Simulation summary

1. MnGa (Pm-3m): HISS (remark: without LO-TO splitting) top optical phonon 174 cm-1
2. CdLaSn (No. 194): SevenNet-0 (machine-learned potential) (remark: without LO-TO splitting) top optical phonon 148 cm-1
3. Si3CSn2 (Imm2), +0.75% biaxial strain in the (100) plane: GGA-PBEsol (remark: without LO-TO splitting) top optical phonon 506 cm-1
4. VWAgPt (Pmmm): PET-OMat-S (machine-learned potential) (remark: without LO-TO splitting) top optical phonon 213 cm-1
5. Nb2IrPt5 (I4/mmm), -3% uniaxial strain along [100], other dimensions held: r²SCAN (remark: without LO-TO splitting) top optical phonon 198 cm-1
6. Ga5AlSb4As2 (No. 156): MACE-MPA-0 (machine-learned potential) (remark: without LO-TO splitting) top optical phonon 274 cm-1
7. Ta2VAlN2 (No. 129): PET-MAD-S 1.6 (machine-learned potential) (remark: without LO-TO splitting) top optical phonon 572 cm-1
8. HfSn2 (No. 63), ε_biax = -0.75% in the (001) plane: r²SCAN (remark: without LO-TO splitting) top optical phonon 179 cm-1
9. CaCo2SiSb (I4mm), -2.4% biaxial strain in the (001) plane: MACE-MPA-0 (machine-learned potential) (remark: without LO-TO splitting) top optical phonon 345 cm-1
10. Pt3Au2 (No. 166): HSE (remark: without LO-TO splitting) top optical phonon 163 cm-1
11. MgCd4S2Te3 (No. 160): r²SCAN (remark: without LO-TO splitting) top optical phonon 363 cm-1
12. Au2AsPSe8 (P1): rVV10 (remark: without LO-TO splitting) top optical phonon 419 cm-1
13. MnFeO2 (No. 123): rVV10 (remark: without LO-TO splitting) top optical phonon 544 cm-1
14. Sc2SiGeSe6 (R3), -3% biaxial strain in the (0001) plane: r²SCAN+D3(BJ) (remark: without LO-TO splitting) top optical phonon 471 cm-1
15. Ga3B2P5 (No. 44): GGA-PBEsol (remark: without LO-TO splitting) top optical phonon 700 cm-1
16. HfZrRe4 (No. 216): GGA-PBEsol (remark: without LO-TO splitting) top optical phonon 258 cm-1
17. Hf2NbSe2Te4 (No. 156), uniaxial strain ∥ [11-20]: +1%: r²SCAN+D3(BJ) (remark: without LO-TO splitting) top optical phonon 249 cm-1
18. TlPF6 (No. 148): r²SCAN (remark: without LO-TO splitting) top optical phonon 793 cm-1
19. Cs2PbCl6 (No. 164): PET-OMat-S (machine-learned potential) (remark: without LO-TO splitting) top optical phonon 244 cm-1
20. LaScGa2 (No. 123), uniaxial strain ∥ [001]: -0.5%: GGA-PBEsol (remark: without LO-TO splitting) top optical phonon 202 cm-1
21. KInO2 (No. 166): GGA-PBEsol (remark: without LO-TO splitting) top optical phonon 467 cm-1
22. 1T-CrTe2: rVV10 (remark: without LO-TO splitting) top optical phonon 218 cm-1
23. Pb5HgSe4Te2 (P-6m2): SevenNet-0 (machine-learned potential) (remark: without LO-TO splitting) top optical phonon 142 cm-1
24. YZnBC (No. 129): HSE (remark: without LO-TO splitting) top optical phonon 1247 cm-1
25. Sr2Ca2Sb2S (No. 139): LDA (remark: without LO-TO splitting) top optical phonon 431 cm-1
26. TiPt2Se4Te2 (P-3m1), -1% uniaxial strain along [11-20]: rVV10 (remark: without LO-TO splitting) top optical phonon 251 cm-1
27. Hg2Zn3S4Se (R3m): r²SCAN (remark: without LO-TO splitting) top optical phonon 333 cm-1
28. ScGa4N5 (No. 87): r²SCAN (remark: without LO-TO splitting) top optical phonon 659 cm-1
29. AgInTe2 (I-42d), +1.5% uniaxial strain along [110]: PET-MAD-S 1.6 (machine-learned potential) (remark: without LO-TO splitting) top optical phonon 161 cm-1; vs experiment: unstrained AgInTe2 (I-42d): highest zone-centre phonon 168 cm⁻¹ (far-infrared reflectivity)
30. CsHS3 (No. 4): GGA-PBEsol (remark: without LO-TO splitting) top optical phonon 1534 cm-1
31. Mo4W5 (No. 164): HSE (remark: without LO-TO splitting) top optical phonon 262 cm-1
32. arsenopyrite-type IrN2: GGA-PBEsol (remark: without LO-TO splitting) top optical phonon 882 cm-1